When GeTiO4 in Cmmm is calculated with HSE06, the calculated band gap is 2.90 eV.
When monoclinic Ag2LaYSe4 in P2/m, #10 (with the lattice vectors of Na2LaYSe4) is calculated with LDA (VWN), the calculated band gap is 1.26 eV.
We ran HISS on tetragonal Sc3Ru2Ga in P4/mmm, #123 and found that its calculated band gap is 0.00 eV.
We ran SCAN+rVV10 on zinc-blende ZnTe (shear strain of +3% between the [001] and [110] directions) and found that its calculated band gap is 1.54 eV. As measured, unstrained ZnTe (F-43m) has a band gap of 2.26 eV (bulk).
When trigonal CaSnF6 in P312, #149 (at p = 8 GPa) is calculated with HSE06, the calculated band gap is 8.14 eV.
We ran GGA-PBEsol on delafossite CuAlO2 in R-3m, #166 and found that its calculated band gap is 1.93 eV.
We ran B3LYP+SOC on orthorhombic ordered Mg0.5Hg0.5Te0.75Se0.25 in Fmm2, #42 and found that its calculated band gap is 1.24 eV.
When monoclinic Cd2Zr3O8 in C2/m, #12 (-2.4% strain along the [001] axis, no transverse cell relaxation) is calculated with HISS+SOC, the calculated band gap is 5.87 eV.
When tetragonal Ba3Mn2S6 in I4/mmm, #139 is calculated with PBEsol+SOC, the calculated band gap is 0.00 eV.
When tetragonal TiNbWAl in P4mm, #99 (at p = 2.5 GPa) is calculated with HISS+SOC, the calculated band gap is 0.00 eV.
When monoclinic Hf3Zr3As3P2N in Cm, #8 is calculated with GGA-PBEsol, the calculated band gap is 0.00 eV.
When rhombohedral BaTiO3 in R3m, #160 (at p = 15 GPa) is calculated with SCAN0, the calculated band gap is 4.48 eV. Experimentally, BaTiO3 (perovskite, P4mm) at ambient pressure has a band gap of 3.3 eV (approximate).
When trigonal Nb3TiC2Sn2 in P3m1, #156 is calculated with optB88-vdW, the calculated band gap is 0.00 eV.
We ran GGA-PBEsol on delafossite PdCoO2 (+0.8% isotropic strain within the (10-10) plane) and found that its calculated band gap is 0.00 eV. As measured, unstrained PdCoO2 (R-3m) has a band gap of 0 eV (a metal, no gap).
We ran HSE06 on rhombohedral ordered AlP0.5Sb0.5 in R3m, #160 and found that its calculated band gap is 1.02 eV.
When rhombohedral ordered Sc0.5Al0.5N in R3m, #160 (+3% isotropic strain within the (0001) plane) is calculated with DD-RSH-CAM, the calculated band gap is 4.43 eV.